DFT (LDA) predicts that rhombohedral Zr$_2$Ta$_2$C$_3$Si [R3m] (cell parameters taken from Ta$_2$Nb$_2$C$_3$Si) has a computed energy band gap of 0.0 eV.

GW (G0W0@PBEsol) gives TiZrO4 [Pmmn] (on the lattice of HfZrO4) a computed energy band gap of 3.4 eV. Experimentally, unstrained TiZrO4 (alloy, Pbcn) has a band gap of 3.65 eV (diffuse reflectance at room temperature).

HSE06@PBE gives monoclinic hafnium(IV) oxide (-1% strain applied along the [001] axis) a computed energy band gap of 5.9 eV. In the lab, unstrained HfO2 (P21/c) shows a band gap of 5.9 eV.

GW (G0W0@PBEsol) gives cubic LaAlO3 [Pm-3m] (+2% biaxial strain in the (111) plane, other dimensions held) a computed energy band gap of 4.7 eV. In experiments on unstrained LaAlO3 (R-3c), the band gap is 5.6 eV (single crystal, optical measurement).